DFT results

Task: estimate the HSE result for an ultrathin sheet of Ga4TeSeS2 (remark: doubtful).
Answer: VBM depth below vacuum 6.07 eV

Task: estimate the HSEsol result for the BiF2Cl (0 0 1) surface [Cmcm] (10.8 Å film).
Answer: calculated energy band gap 4.44 eV

Q: What does HSE give for MgCu6Al [P-6m2]?
A: The average DOS within approximately ±0.4 eV of the Fermi level is 0.231 states/eV per atom.

Task: estimate the BEEF-vdW result for Ba substituting for Sr in KSr2Nb3O9 [P-3m1] (1 in 4).
Answer: average DOS within approximately ±0.4 eV of the Fermi level 0.216 states/eV per atom

Task: estimate the r²SCAN result for a neutral Tl-on-Lu antisite defect (Tl_Lu) (8-fold site) in Lu5Tl3 [P6_3/mcm] (32-atom cell).
Answer: average nearest-neighbor outward relaxation at the defect site 0.035 Å and largest displacement magnitude among host-lattice atoms 0.064 Å

Q: What does optB86b-vdW give for Ni3In [Pm-3m]?
A: The average DOS within approximately ±0.4 eV of the Fermi level is 1.120 states/eV per atom and the largest single-site spin moment (m_max) is 0.248 μB.

Task: estimate the r²SCAN result for Sc3Pd2Zn [P4/mmm].
Answer: heat of formation -0.77 eV atom⁻¹

Task: estimate the PBEsol+DMFT result for N substituting for O in Li8NbO6 [R-3] (16.7% N).
Answer: largest long-lived d-shell local moment in the paramagnetic state 0.000 μB and largest unscreened (instantaneous) d-shell local moment 1.451 μB

Task: estimate the LDA result for the YScNi2Zn (0 1 0) surface [Imm2] (10.4 Å film).
Answer: average DOS within approximately ±0.2 eV of the Fermi level 0.903 states/eV per atom

Task: estimate the MACE-MPA-0 (machine-learned potential) result for a B-for-C substitution (B_C) in Ti3AuC [Pm-3m] (1 in 8).
Answer: substitution energy 1.38 eV

Task: estimate the r²SCAN result for Be4SbAsN6 [Cm].
Answer: average electron effective mass 0.42 m_e

Task: estimate the GGA-PBEsol result for SrGeTeO6 [P312].
Answer: volume 13.5 Å^3/atom
In the lab, it shows a volume of 13.34 Å³/atom (diffraction).

Q: What does PET-OMat-S (machine-learned potential) give for a Pb-for-Ti substitution (Pb_Ti) in L12 TiAl3 (1 in 8)?
A: The substitution energy is 3.59 eV.

Q: What does HSE06+D3(BJ) give for a N-for-S substitution (N_S) in Zr2PS2 [R-3m] (1 in 14)?
A: The substitution energy is 1.09 eV.

Q: What does HISS give for NaH2S2O4 [C2]?
A: The calculated widest band gap in the vicinity of the Fermi level is 5.935 eV and the calculated HOMO-LUMO energy gap ΔEHL is 5.935 eV.

Q: What does TM give for a K-for-La substitution (K_La) in tetragonal LaVO4 (1 in 6) (remark: doubtful: it includes the strain energy of another functional's geometry)?
A: The substitution energy is 10.03 eV.

Q: What does GGA-PBEsol give for a (001) slab of KHgSe (about 7 Å thick (on the ordered crystal's own axes), with Rb for the outermost K)?
A: The electron affinity χ is 1.96 eV.

Task: estimate the LDA result for a neutral Ge vacancy in MgLa2Ge2 [P4/mbm] (30-atom cell).
Answer: average DOS within approximately ±0.4 eV of the Fermi level 0.468 states/eV per atom

Task: estimate the LDA result for Ge substituting for Ti in B11 TiAu [P4/nmm] (1 in 16) (remark: doubtful: it includes the strain energy of another functional's geometry).
Answer: substitution energy 0.68 eV

Q: What does LAK give for a Bi-for-Sn substitution (Bi_Sn) in CaSnO3 [R-3] (1 in 8)?
A: The calculated widest band gap in the vicinity of the Fermi level is 1.771 eV and the calculated HOMO-LUMO energy gap ΔEHL is 0.631 eV.
In the lab, undoped CaSnO3 (R-3) shows a band gap of 4.4 eV (powder, optical absorption).

Task: estimate the SOGGA result for a neutral Bi vacancy in Pd3Au4Bi [I4/mmm] (32-atom cell).
Answer: average DOS within approximately ±0.4 eV of the Fermi level 0.562 states/eV per atom

Task: estimate the GGA-PBEsol result for the Ta3W5 (1 1 0) surface [P4/mmm] (11.3 Å film).
Answer: γ_surf 3.29 J/m^2

Task: estimate the HISS result for the ScCoFeGe2 (1 0 0) surface [I-4m2] (3.9 Å film).
Answer: total magnetic moment per atom 0.97 Bohr magnetons per atom

Task: estimate the rVV10 result for Ti2NbMoSe8 [Cm] (remark: doubtful: it relaxed to a cell whose proportions differ from the given one's by over 8%).
Answer: average DOS within approximately ±0.4 eV of the Fermi level 0.606 states/eV per atom, spin polarisation near the Fermi level 10.13 % and largest single-site spin moment (m_max) 0.417 μB